Computed values

1. Ca2MgBi2 (Pm): HSE06 calculated band gap E_g 0.42 eV
2. NaLi2PO4 (Pmn2_1): HSE06 calculated band gap E_g 7.29 eV
3. AgAuInAlTe4 (I-4): HSE06 calculated band gap E_g 1.05 eV
4. CsPtBS3 (Cmcm): HSEsol calculated band gap E_g 0.00 eV
5. BaSb2 (P21/m): HSE06 calculated band gap E_g 0.00 eV
6. KZn4As2P (R-3m): HSE06 calculated band gap E_g 0.54 eV
7. Ag2Ni3Mn3FePd(PO4)6 (C2): r²SCAN+U calculated band gap E_g 1.48 eV
8. CsAuP (Cmce): HSE06 calculated band gap E_g 1.42 eV
9. CdSb2 (P21/c): HSE06 calculated band gap E_g 0.69 eV
10. AlSnF5 (P2_12_12_1): r2SCAN calculated band gap E_g 5.21 eV
11. cristobalite-type BPO4: evGW0 calculated band gap E_g 11.71 eV
12. InGeSe (R-3m): HSE06+D3 calculated band gap E_g 0.78 eV
13. ScAl(BO3)2 (R-3), spin-paired calculation: r²SCAN+U calculated band gap E_g 4.97 eV
14. PtSnS3 (R-3): HSE06 calculated band gap E_g 0.47 eV
15. CoHf3Ti3TaO16 (P1): HSE06 calculated band gap E_g 3.72 eV
16. As2Te2Se (P2_1): HSE06 calculated band gap E_g 0.99 eV; vs lab value: As2Te2Se (amorphous): optical gap 0.83 eV (298 K, photon energy where absorption coefficient is about 8 cm-1, optical transmission)
17. Al2SiO5 (I4_1/amd): HSE06 calculated band gap E_g 7.52 eV; vs lab value: Al2SiO5 (Pnma): band gap 9.1 eV (single crystal, XPS valence edge plus core-level electron energy loss onset)
18. Cs4ZnGa2SnTe8 (Cc): HSE06 calculated band gap E_g 1.30 eV
19. GaBO3 (Cmcm): DD-RSH-CAM with spin-orbit coupling calculated band gap E_g 7.33 eV
20. Bi4As4O11S (P1): DD-RSH-CAM with spin-orbit coupling calculated band gap E_g 3.56 eV
21. K2Se5 (C2/m): r²SCAN+rVV10 calculated band gap E_g 0.89 eV
22. ordered Rb1.5K0.5LiFeF6 (R3m): r2SCAN calculated band gap E_g 2.43 eV
23. ordered W0.5Mo0.5TeS (Pmn2_1): HSE06 calculated band gap E_g 0.11 eV
24. ordered ZnHf0.5Ti0.5N2 (Pm): DD-RSH-CAM with spin-orbit coupling calculated band gap E_g 2.86 eV
25. Li2Bi2Nb2O9 (P-3c1): HSEsol calculated band gap E_g 4.02 eV
26. ordered In0.25Ga0.75N (P6_3mc): HSE06 calculated band gap E_g 2.33 eV; vs lab value: In0.25Ga0.75N (alloy, P63mc): band gap 2.55 eV (film, 105 nm, 295 K, optical transmission)
27. ordered MgTe0.8S0.2 (I-4m2): HSE06 calculated band gap E_g 3.06 eV
28. Hf4Ta3Mo4Os (C2/m): r2SCAN calculated band gap E_g 0.00 eV
29. Ra4Ba4PtHf7O24 (P3m1): HSE06 calculated band gap E_g 4.25 eV
30. Sc5ZrN6 (C2/m): r2SCAN calculated band gap E_g 0.00 eV
31. HgGeF6 (P4_2/m): DD-r²SCANH with spin-orbit coupling calculated band gap E_g 6.77 eV
32. AgBi5Te2 (P-3m1): r²SCAN+rVV10 calculated band gap E_g 0.00 eV